Calculated properties

* orthorhombic LiCu₃Mn₅O₁₂ in I2₁2₁2₁, no. 24, transition: Curie: HSE06 fit to orders, Monte Carlo Curie temperature by the fit to orders in HSE06 123 K
* triclinic Cs₃CoFe₃O₈ in P1, no. 1, transition: Curie: HSE06 fit to orders, Monte Carlo (remark: from a doubtful fit) Curie temperature by the fit to orders in HSE06 889 K
* cubic GdCuCr₄S₈ in F4̄3m, no. 216: HSE06 fit to orders, Monte Carlo Curie temperature by the fit to orders in HSE06 133 K
* ordered lithium ferrite (LiFe₅O₈), transition: Curie: HSE06 fit to orders, Monte Carlo Curie temperature by the fit to orders in HSE06 716 K [experimental value: Curie temperature = 943 K]